Simulation summary

According to HSE, a boron dopant on a tin site (B_Sn) in tetragonal CZTSe (I4̄2m) (1 in 4) (remark: doubtful: it includes the strain energy of another functional's geometry) has an energy of substitution of 1.9 eV. At the HSE06+D3 level, an atomically thin sheet of tetragonal ClLiO₂ (P4₂/ncm) (3 layers) shows a mean NN distance of 1.655 Å, a distance between the outermost atomic planes of 14.17 Å and a mean spacing of neighbouring layers of 5.201 Å. At the r²SCAN+rVV10 level, a selenium dopant on a tellurium site (Se_Te) in monoclinic strontium tellurite (P2₁/c) (1 in 8) (remark: doubtful: it includes the strain energy of another functional's geometry) shows an energy of substitution of 0.3 eV. At the GGA-PBEsol level, tetragonal BiNPr₂ (P4/nmm) shows an a of 4.619 Å, a c-axis length of 9.086 Å, a theoretical density of 8.649 g/cm^3, a mean NN distance of 2.517 Å and a separation of the closest pair of atoms of 2.170 Å. Measurements on it find a = 4.718, c = 9.295 Å. According to WC, orthorhombic PbSe₂Sn₃Te₂ (Cmmm) has a volume per atom of 30 A^3/atom. At the GGA-PBEsol level, monoclinic La₃O₆Y (Cm) shows an average distance between La and its 7 nearest neighbours of 2.493 Å and an average distance between Y and its 7 nearest neighbours of 2.426 Å. According to HSE, a hafnium dopant on a titanium site (Hf_Ti) in tetragonal As₃SiTi₂ (P4̄m2) (1 in 8) has a DOS near EF (about ±0.4 eV) of 0.262 states/eV per atom. According to r²SCAN, Mo substituting for Co in Co2AlSi2 (P-3m1) (5.56% Mo) has an a of 3.919 Å, a c-axis length of 4.618 Å, a mean dopant-site bond length (CN = 11) of 2.581 Å and a per-atom volume change ΔV/V0 of 2.065 %.